First-principles data

Formula & Symmetry & Functional & Result & experiment \\
\hline
Ga$_{2}$Se$_{3}$ & #109 & r2SCAN+rVV10 shifted to the HSE06 gap & refractive index at 589 nm (E ⊥ c) 2.57; refractive index for 589 nm light polarised parallel to the c-axis 2.55 & Ga2Se3 (F-43m): refractive index 2.7 (Wemple-DiDomenico fit to the index from reflectance below the gap) \\
Ra$_{3}$PbSe$_{4}$ & #65 & r2SCAN shifted to the HSE06 gap with spin–orbit coupling & n (E ∥ a, λ = 589 nm) 2.78; refractive index n along [010] at λ = 589 nm 2.79; refractive index for 589 nm light polarised parallel to the c-axis 2.90 & - \\
Cl & #64 & r2SCAN+rVV10 shifted to the HSE06 gap & n (E ∥ a, λ = 589 nm) 1.58; refractive index n along [010] at λ = 589 nm 1.95; refractive index for 589 nm light polarised parallel to the c-axis 2.40 & - \\
K2BiScSe4 & P2/m & r2SCAN shifted to the HSE06 gap with spin–orbit coupling & refractive index (589 nm, nearly ⊥ ab plane) 2.78; refractive index n along [010] at λ = 589 nm 3.50; real part of the refractive index at 589 nm with the electric field 3° off the a axis 3.59 & - \\
SrTcH$_{9}$ & #194 & r2SCAN shifted to the HSE06 gap & refractive index at 589 nm (E ⊥ c) 2.02; refractive index for 589 nm light polarised parallel to the c-axis 2.11 & - \\
SrPbS$_{2}$ & #123 & r2SCAN+rVV10 shifted to the HSE06 gap & refractive index at 589 nm (E ⊥ c) 3.52; refractive index for 589 nm light polarised parallel to the c-axis 3.55 & - \\
AuP & #74 & r2SCAN shifted to the HSE06 gap & n (E ∥ a, λ = 589 nm) 4.54; refractive index n along [010] at λ = 589 nm 3.81; refractive index for 589 nm light polarised parallel to the c-axis 3.66 & - \\
CaP$_{2}$N$_{4}$ & #9 & r2SCAN shifted to the HSE06 gap & refractive index n along [010] at λ = 589 nm 2.01; n (λ = 589 nm, E at 12° to c) 2.03; real part of the refractive index at 589 nm with the electric field 27° off the a axis 2.08 & - \\
KMnNpTe$_{3}$ & #11 & r2SCAN+rVV10 shifted to the HSE06 gap & real part of the refractive index at 589 nm with the electric field 34° off the a axis 2.50; refractive index n along [010] at λ = 589 nm 3.30; n (λ = 589 nm, E at 49° to c) 3.69 & - \\
H$_{2}$SeO$_{4}$ & #19 & r2SCAN+rVV10 shifted to the HSE06 gap & n (E ∥ a, λ = 589 nm) 1.73; refractive index n along [010] at λ = 589 nm 1.68; refractive index for 589 nm light polarised parallel to the c-axis 1.67 & - \\
CsYIn2Cl6 & R3 & r2SCAN+rVV10 shifted to the HSE06 gap & refractive index at 589 nm (E ⊥ c) 1.94; refractive index for 589 nm light polarised parallel to the c-axis 1.93 & - \\
Y3IrO7 & P21/m & r2SCAN shifted to the HSE06 gap & refractive index n along [010] at λ = 589 nm 1.84; n (λ = 589 nm, E at 8° to c) 2.33; RI at 589 nm (almost normal to the bc plane) 2.74 & - \\